Calculated properties

PBEsol predicts that cubic Laves phase YbCo$_{2}$ (remark: doubtful) has a lattice constant a of 7.004 Å, a mean distance to the nearest neighbour of 2.619 Å, a shortest distance from Yb to its first shell of neighbours of 2.904 Å and a longest distance from Yb to its first shell of neighbours of 3.033 Å. In the lab, YbCo2 (Fd-3m) shows a = 7.06 Å (C15 Cu2Mg type).
r2SCAN gives CuAu-ordered In$_{0.5}$Ga$_{0.5}$P (space group P$\bar{4}$m2) (-0.5% uniaxial strain along [001]) a lattice constant a of 4.008 Å, a lattice constant c of 5.685 Å, a density of 4.482 g/cm³, a mean distance to the nearest neighbour of 2.424 Å, a shortest distance from Ga to its first shell of neighbours of 2.389 Å and a longest distance from Ga to its first shell of neighbours of 2.389 Å.
r2SCAN gives clinosafflorite (cobalt diarsenide) a lattice constant a of 5.886 Å, a lattice constant b of 5.848 Å, a lattice constant c of 5.936 Å, a density of 7.536 g/cm³, a mean distance to the nearest neighbour of 2.327 Å and a β of the conventional cell of 115.8 °. In experiments on it, a = 5.911, b = 5.868, c = 5.959 Å (powder, on the paper's own axes) and the density is 7.48 g/cm³ (arsenopyrite, 298 K).
HSE06 predicts that LiVCoAl (space group F$\bar{4}$3m) has a lattice constant a of 5.688 Å, a density of 5.189 g/cm³, a mean distance to the nearest neighbour of 2.463 Å, a shortest distance from Co to its first shell of neighbours of 2.463 Å and a longest distance from Co to its first shell of neighbours of 2.463 Å.
r2SCAN predicts that Ba$_{4}$SnSiS$_{8}$ (space group Pm) has a lattice constant a of 6.906 Å, a lattice constant b of 6.913 Å, a lattice constant c of 8.908 Å, a density of 3.930 g/cm³, a mean distance to the nearest neighbour of 2.512 Å and a β of the conventional cell of 108.8 °.
r2SCAN predicts that Pt3Co (space group Pm-3m) has a lattice constant a of 3.870 Å, a density of 18.45 g/cm³, a mean distance to the nearest neighbour of 2.737 Å and a mean distance from Pt to its 12 nearest neighbours of 2.737 Å. Experimentally, it has a = 3.831 Å (Cu3Au (L1_2) type, ordered at 700 C).
r2SCAN gives Au$_{3}$InSnBi (space group R3) a lattice constant a of 6.583 Å, a lattice constant c of 11.20 Å, a density of 12.25 g/cm³, a mean distance to the nearest neighbour of 2.867 Å, a shortest distance from In to its first shell of neighbours of 2.863 Å and a longest distance from In to its first shell of neighbours of 3.170 Å.
r2SCAN gives Co$_{4}$HfNbSi$_{4}$ (space group Cmmm) (+0.8% uniaxial strain along [100]) a lattice constant a of 5.203 Å, a lattice constant b of 9.593 Å, a lattice constant c of 5.158 Å, a density of 7.991 g/cm³, a mean distance to the nearest neighbour of 2.334 Å and a shortest distance from Si to its first shell of neighbours of 2.209 Å.
PBEsol predicts that CdSnS (space group P21/m) has a lattice constant a of 6.226 Å, a lattice constant b of 4.005 Å, a lattice constant c of 6.461 Å, a density of 5.956 g/cm³, a mean distance to the nearest neighbour of 2.643 Å and a mean distance from Cd to its 6 nearest neighbours of 3.001 Å.
r2SCAN predicts that CdAl2SeTe3 (space group P1) has a lattice constant a of 6.129 Å, a lattice constant b of 6.178 Å, a lattice constant c of 7.187 Å, a density of 4.757 g/cm³, a mean distance to the nearest neighbour of 2.549 Å and a shortest distance from Te to its first shell of neighbours of 2.629 Å.
HSE06 predicts that Cs$_{2}$KRbAu$_{2}$P$_{2}$ (space group Pm) (at 8 GPa) has a lattice constant a of 5.997 Å, a lattice constant b of 5.821 Å, a lattice constant c of 6.262 Å, a density of 6.704 g/cm³, a mean distance to the nearest neighbour of 2.817 Å and a shortest distance from P to its first shell of neighbours of 2.379 Å.
r2SCAN predicts that MgHg$_{3}$ZnTe$_{5}$ (space group R3m) (at 4.5 GPa) has a lattice constant a of 4.424 Å, a lattice constant c of 54.64 Å, a density of 7.151 g/cm³, a mean distance to the nearest neighbour of 2.698 Å, a shortest distance from Zn to its first shell of neighbours of 2.599 Å and a longest distance from Zn to its first shell of neighbours of 2.652 Å.